Computed values

Mg3CdZn2O6 (P3m1) was studied in GGA-PBE, where its calculated widest gap near the Fermi level equals 0.596 eV and its calculated gap between filled and empty levels equals 0.596 eV.

Within HSE, a neutral barium monovacancy in Ba2SrTi3O9 (Pmm2) (supercell size: 30 atoms) is found to have a calculated widest gap near the Fermi level of 2.365 eV, a calculated gap between filled and empty levels of 0.243 eV and a largest spin moment on one atom of 0.417 μB.

La substituting for Zr in Hf2ZrTiO8 (P-42m) (1 in 4) was studied in GGA-PBEsol, where its calculated widest gap near the Fermi level equals 3.323 eV and its calculated gap between filled and empty levels equals 0.000 eV.

An iron dopant on a silicon site (site 1 of 2) in LaSi2NbO8 (I-4m2) (site fraction 1/8) was studied in GGA-PBE, where its calculated widest gap near the Fermi level equals 1.621 eV and its calculated gap between filled and empty levels equals 0.000 eV.

Pb3S2Se (P-3m1) was studied in r²SCAN, where its calculated widest gap near the Fermi level equals 0.661 eV and its calculated gap between filled and empty levels equals 0.661 eV.

Cs2PtI6 (Fm-3m) was studied in r²SCAN, where its calculated widest gap near the Fermi level equals 1.576 eV and its calculated gap between filled and empty levels equals 0.748 eV. Measurements on Cs2PtI6 (Fm-3m) find an optical gap of 1.3 eV (powder, UV-vis-NIR with integrating sphere).

GeSi5N8 (I-4) was studied in r²SCAN+D3(BJ), where its calculated widest gap near the Fermi level equals 4.125 eV and its calculated gap between filled and empty levels equals 4.125 eV.

Within LDA, a neutral Ge-on-Sn antisite in SnGeSiN4 (Cm) (28-atom cell) is found to have a calculated widest gap near the Fermi level of 0.998 eV and a calculated gap between filled and empty levels of 0.998 eV.